First-principles data

We ran PBEsol on Cs₂AuBiBr₆ (P4/mmm) (at 3 GPa) and found that its a is 5.455 Å, its c-axis length is 10.97 Å, its ρ is 5.854 g/cm^3, its mean NN distance is 2.902 Å, its shortest center-to-vertex distance in the Au coordination polyhedron is 2.702 Å and its largest Au–ligand distance in the first coordination shell is 2.727 Å.
When In3GaAl2N6 (Cm) is calculated with PBEsol, the a is 12.24 Å, the unit cell dimension b is 3.317 Å, the c-axis length is 7.943 Å, the ρ is 5.883 g/cm^3, the mean NN distance is 1.981 Å and the ∠(a, c) of the conventional cell is 104.8 °.
We ran LDA on thortveitite-type In₂Si₂O₇ and found that its a is 6.567 Å, its unit cell dimension b is 8.560 Å, its c-axis length is 4.704 Å, its ρ is 5.119 g/cm^3, its mean NN distance is 1.716 Å and its ∠(a, c) of the conventional cell is 102.6 °. When In2Si2O7 (C2/m) is measured, a = 6.626, b = 8.604, c = 4.707 Å (single crystal, 300 K, single-crystal X-ray diffraction, on the paper's own axes) and the density is 5112 kg/m³.
When In₃GaSe₂S₂ (R3m) (+2% biaxial strain in the (0001) plane) is calculated with PBE+D3(BJ), the a is 3.959 Å, the c-axis length is 47.84 Å, the ρ is 4.882 g/cm^3, the mean NN distance is 2.574 Å, the shortest center-to-vertex distance in the Ga coordination polyhedron is 2.464 Å and the largest Ga–ligand distance in the first coordination shell is 2.631 Å.
We ran PBE on CuPt-ordered In₀.₅Ga₀.₅Sb (-1.2% uniaxial strain along [0001]) and found that its a is 4.559 Å, its c-axis length is 22.04 Å, its ρ is 5.376 g/cm^3, its mean NN distance is 2.732 Å, its shortest center-to-vertex distance in the In coordination polyhedron is 2.820 Å and its largest In–ligand distance in the first coordination shell is 2.850 Å.
We ran rVV10 on RuPBr (P6̄m2) (at 0.5 GPa) and found that its a is 3.469 Å, its c-axis length is 12.12 Å, its ρ is 5.575 g/cm^3, its mean NN distance is 2.571 Å, its shortest center-to-vertex distance in the Br coordination polyhedron is 2.734 Å and its largest Br–ligand distance in the first coordination shell is 2.734 Å.
We ran PBE+D3(BJ) on MoAsBr (R3m) and found that its a is 3.260 Å, its c-axis length is 19.31 Å, its ρ is 7.029 g/cm^3, its mean NN distance is 2.566 Å, its shortest center-to-vertex distance in the Br coordination polyhedron is 2.588 Å and its largest Br–ligand distance in the first coordination shell is 2.588 Å.
We ran rev-vdW-DF2 on ordered WS₁.₅Te₀.₅ (P3m1) (+1% uniaxial strain along [1-100]) and found that its a is 3.279 Å, its c-axis length is 12.79 Å, its ρ is 8.296 g/cm^3, its mean NN distance is 2.477 Å, its shortest center-to-vertex distance in the Te coordination polyhedron is 2.715 Å and its largest Te–ligand distance in the first coordination shell is 2.722 Å.